DFT results

## Cr₆PdGa [Pm3̄, no. 200]
LAK results
remark: doubtful: it includes the strain energy of another functional's geometry
formation enthalpy: 0.62 eV per atom

## YPt₄Ag [F4̄3m, no. 216]
PET-OMat-S (machine-learned potential) results
lowest ω_opt(Γ) (< 0 if imaginary): 45.78 cm-1

## Ca₂CrO₃I [P4/nmm, no. 129]
rVV10 results
Young's modulus (Voigt–Reuss–Hill average): 81.16 GPa
elastic stiffness constant C11: 164.4 GPa
elastic stiffness constant C12: 51.79 GPa
elastic stiffness constant C13: 22.56 GPa
elastic stiffness constant C33: 54.69 GPa
elastic stiffness constant C44: 17.96 GPa

## CeCu₂Pb₂ [I4/mmm, no. 139]
r²SCAN results
computed VBM–CBM gap: 0.00 eV

## Cr₂NiAu [P4/mmm, no. 123], uniaxially strained by +2.4% along [110]
vdW-DF results
magnetic moment: 0.00 μ_B/atom

## CaCdMo2O8 [I-4]
GGA-PBEsol results
remark: doubtful
directionally averaged hole effective mass (harmonic mean): 2.191 m0

## Ca₂LaYAl₄Si₄ [C2/m, no. 12]
r²SCAN+SOC results
remark: doubtful: it includes the strain energy of another functional's geometry
formation enthalpy: -0.53 eV per atom

## La₂RhIn₄Si₂ [I4/mmm, no. 139]
r²SCAN results
K0: 75 GPa

## Sc₄In₃N₇ [I4/mmm, no. 139]
r²SCAN results
directionally averaged hole effective mass (harmonic mean): 0.504 m0
median optical excitation energy: 5.516 eV

## Mn₂CdGa [P4/mmm, no. 123]
GGA-PBEsol results
formation enthalpy: 0.16 eV per atom

## Ba₂LaSbO₆ [Fm3̄m, no. 225], at the lattice parameters of Ba₂TbSbO₆
HSE06+BSE results
RI at 589 nm (incl. excitons): 2.062

## TiV₅W₂ [I4/mmm, no. 139]
MACE-MPA-0 (machine-learned potential) results
atomic volume: 14.4 A^3/atom

## SnCd₄S₂Te₃ [I4mm, no. 107]
GGA-PBEsol results
formation enthalpy: -0.31 eV per atom

## Fe₃Co₃Ni₂ [P4mm, no. 99]
r²SCAN results
magnetic moment: 1.93 μ_B/atom

## RhTeCl [C2/m, no. 12]
rev-vdW-DF2 results
remark: doubtful
me*: 0.44 m0

## Ca₂Ge₃O₈ [C2/m, no. 12]
r²SCAN results
remark: doubtful
directionally averaged hole effective mass (harmonic mean): 2.467 m0

## La₃B₂C₂N₂ [C2/m, no. 12], under biaxial strain of +1% in the (100) plane
GGA-PBEsol results
atomic volume: 15.5 A^3/atom

## Co₅WSi₄ [P4/mmm, no. 123]
r²SCAN results
elastic stiffness constant C13: 199.8 GPa
elastic stiffness constant C33: 366.5 GPa
elastic stiffness constant C44: 98.91 GPa
maximum site-projected spin moment: 0.917 Bohr magnetons
VRH Poisson's ratio: 0.328
isotropic aggregate VP: 6.505 km/s

## rutile (TiO₂)
GGA-PBEsol results
direction-averaged optical dielectric constant: 7.957
direction-averaged n(0): 2.821
experimental value: electronic permittivity = 7.37 (rutile, weighted mean over directions), refractive index = 2.584 (rutile, at 618 nm)

## PdRuF6 [R-3]
GGA-PBEsol results
magnetic moment: 0.00 μ_B/atom

## Co₃Zn₂B₂ [Cmmm, no. 65], spins antiparallel between neighbouring (100) planes
GGA-PBEsol results
density of states within about 0.4 eV of the Fermi energy: 0.756 states/eV per atom
maximum site-projected spin moment: 0.871 Bohr magnetons
energy relative to the ferromagnetically initialized state: 0.64 meV per Co atom

## CaCuBr6 [R-3]
PBEsol+DMFT results
maximum dynamically screened moment of a d shell in the paramagnetic state: 0.017 Bohr magnetons
max. instantaneous d moment: 0.294 Bohr magnetons
quasi-particle mass in units of the bare band mass: 1.001

## Rb₂SrCdAs₂ [P4̄m2, no. 115]
vdW-DF3-opt2 results
atomic volume: 32.8 A^3/atom

## TiFe₂Ga [P4/mmm, no. 123]
rVV10 results
lowest ω_opt(Γ) (< 0 if imaginary): 166.1 cm-1

## Ba₄ZrTaRu₂O₁₂ [R3̄m, no. 166], under biaxial strain of +1% in the (0001) plane
HSE results
magnetic moment: 0.15 μ_B/atom

## LaWO4 [C2/c], +2% biaxial strain in the (010) plane, other dimensions held
rMS-RPBEl results
density of states within about 0.4 eV of the Fermi energy: 0.464 states/eV per atom

## V₅ReFe₄ [P4/mmm, no. 123]
rVV10 results
atomic volume: 12.6 A^3/atom

## CsFeO₆I [P312, no. 149], pressurized to 5 GPa
PBEsol+U results
remark: doubtful
atomic volume: 15.7 A^3/atom

## WPd12 [Im-3]
r²SCAN results
atomic volume: 15.5 A^3/atom

## Al₅S₆ [C2/m, no. 12]
PET-OMat-S (machine-learned potential) results
remark: without LO-TO splitting
highest phonon wavenumber at q = 0 (without LO–TO splitting): 387 cm-1

## Li12As2BiP [Imm2], -3.6% uniaxial strain along [010], other dimensions held
PET-OMAD-S (machine-learned potential) results
total energy per atom referenced to zero strain: 6.492 meV/atom
longitudinal stress in uniaxial tension (+) or compression (−): -3.670 GPa

## S [P3₂21, no. 154], pressurized to 0.5 GPa
r²SCAN+D3(BJ) results
atomic volume: 23.0 A^3/atom
experimental value: S (Fddd) at ambient pressure: volume = 25.78 Å³/atom (diffraction)